First-principles data

Sr<sub>3</sub>CoO<sub>5</sub> (space group I4/mcm) by r2SCAN+U → mean spins with what they induce (Co) 5 μB
Ta<sub>2</sub>NbB<sub>2</sub> (space group P4/mbm) by r2SCAN meta-GGA → resistivity times mean free path along worst axis 17.8 ×10⁻¹⁶ Ω m²
Ni<sub>2</sub>TiGa (space group P6<sub>3</sub>/mmc) by r2SCAN meta-GGA → formation energy -0.47 eV/atom [expt.: Ni2TiGa (Fm-3m): formation enthalpy -170 kJ/mol (give or take 0.023, by high-temperature direct reaction calorimetry)]
ThPuP<sub>2</sub> (space group R-3m) by r2SCAN meta-GGA → wavelength (dip in reflectance) 620 nm, reflectance (dip in reflectance) 29 %
Sc<sub>4</sub>Bi<sub>2</sub>N (space group I4/mmm) by r2SCAN meta-GGA → bulk modulus 78 GPa
Ca<sub>3</sub>FeCl<sub>8</sub> (space group C222) by HSE06 hybrid DFT → theoretical band gap 3.98 eV
Pd<sub>5</sub>AgAu<sub>2</sub> (space group Pbam) by r2SCAN meta-GGA → interband ε2 (0.5 eV) 73, interband ε2 (0.75 eV) 43, interband ε2 (1 eV) 35, interband ε2 (1.25 eV) 29, interband ε2 (1.5 eV) 23, interband ε2 (2 eV) 16
La<sub>3</sub>Sn<sub>4</sub>Bi (space group I4/mcm) by r2SCAN meta-GGA (remark: metallic, and in good metals electrons carry most of the heat) → bulk over shear modulus 2.06, longitudinal sound speed 3.48 km/s, transverse sound speed 1.89 km/s, mean sound speed 2.11 km/s, Debye temperature 201 K, minimum lattice thermal conductivity 0.41 W/(m K)
Zr<sub>4</sub>RhAg (space group P4/mmm) by r2SCAN meta-GGA → plasma frequency 3.57 eV, rms Fermi velocity 4.01 ×10⁵ m/s, resistivity times mean free path 16.8 ×10⁻¹⁶ Ω m², lowest plasma frequency 2.59 eV, highest plasma frequency 3.97 eV, resistivity times mean free path along best axis 13.5 ×10⁻¹⁶ Ω m²
C<sub>24</sub>H<sub>21</sub>F<sub>2</sub>NO<sub>3</sub> (space group P1) by r2SCAN+rVV10 shifted to the HSE06 gap → refractive index at 589 nm (at 23° from b) 1.64, refractive index at 589 nm (at 29° from a) 1.82, refractive index at 589 nm (at 22° from c) 1.92
YCoRh<sub>2</sub>B (space group P4/mmm) by r2SCAN meta-GGA → magnetic moment 0.20 μB/atom
Zn3PCl3 (space group Pm) by r2SCAN+rVV10 → field gradient Vzz (P) -1.92 ×10²¹ V/m², field gradient's asymmetry (P) 0.57
BaNiRhZn (space group R3m) by r2SCAN meta-GGA → mean Bader charge (Ba) 1.20 e, mean Bader charge (Ni) -0.32 e, mean Bader charge (Rh) -0.90 e, mean Bader charge (Zn) 0.03 e
C<sub>24</sub>H<sub>24</sub>CuN<sub>6</sub>O<sub>8</sub>S<sub>2</sub> (space group P-1) by r2SCAN+rVV10 shifted to the HSE06 gap → refractive index at long wavelengths 1.94, electronic permittivity 3.78, refractive index at 589 nm 2.11, birefringence at long wavelengths 0.698, birefringence at 589 nm 1.004, onset of direct absorption at 1 per μm 2.56 eV
RbNaCeBr<sub>6</sub> (space group P-31c) by r2SCAN+rVV10 → energy above hull 30 meV/atom, cohesive energy 3.51 eV/atom, density 3.58 g/cm³
C<sub>8</sub>H<sub>12</sub>FeK<sub>2</sub>N<sub>12</sub> (space group R-3) by r2SCAN+rVV10 → bulk over shear modulus 3.03, longitudinal sound speed 4.25 km/s, transverse sound speed 2.03 km/s, mean sound speed 2.29 km/s, Debye temperature 299 K, minimum lattice thermal conductivity 0.89 W/(m K)
Ag4Zn4In (space group I4/mmm) by r2SCAN meta-GGA → electrons per atom (filled shells, Ag 4d) 9.8, band centre from the Fermi level (filled shells, Ag 4d) -5.34 eV, electrons per atom (filled shells, Zn 3d) 10, band centre from the Fermi level (filled shells, Zn 3d) -7.91 eV, electrons per atom (filled shells, In 5s) 1.5, band centre from the Fermi level (filled shells, In 5s) -6.20 eV
Tl<sub>3</sub>(SO<sub>4</sub>)F (space group P-43m) by r2SCAN meta-GGA → theoretical least direct gap 3.51 eV, theoretical band gap with spin-orbit coupling 2.56 eV
Pd<sub>2</sub>Ag<sub>3</sub>Au<sub>6</sub> (space group C2/m) by r2SCAN meta-GGA → absorption of a small sphere in water (400 to 700 nm) 26 μm²/μm³, absorption of a small sphere in water (700 to 1350 nm) 4.2 μm²/μm³
NaTlS<sub>2</sub>O<sub>7</sub> (space group P-1) by r2SCAN meta-GGA → electron density of states mass 0.81 m_e, effective density of conduction states at 300 K 1.8e+19 per cm³, distance to the next conduction band 0.34 eV, hole mass 6.0 m_e, hole density of states mass 7.4 m_e, effective density of valence states at 300 K 5e+20 per cm³
KInAs2O7 (space group P-1) by HSE06 hybrid DFT → theoretical least direct gap 4.82 eV, theoretical band gap with spin-orbit coupling 4.79 eV
LaCeGeCl<sub>2</sub> (space group P3m1) by HSE06 hybrid DFT → theoretical least direct gap 0.79 eV
C8H22N8NiO10 (space group P-1) by r2SCAN+rVV10 → site moments (Ni) 1.68 μB
CaTa<sub>2</sub>N<sub>4</sub> (space group Cmcm) by GW (G0W0@r2SCAN) → theoretical band gap 1.13 eV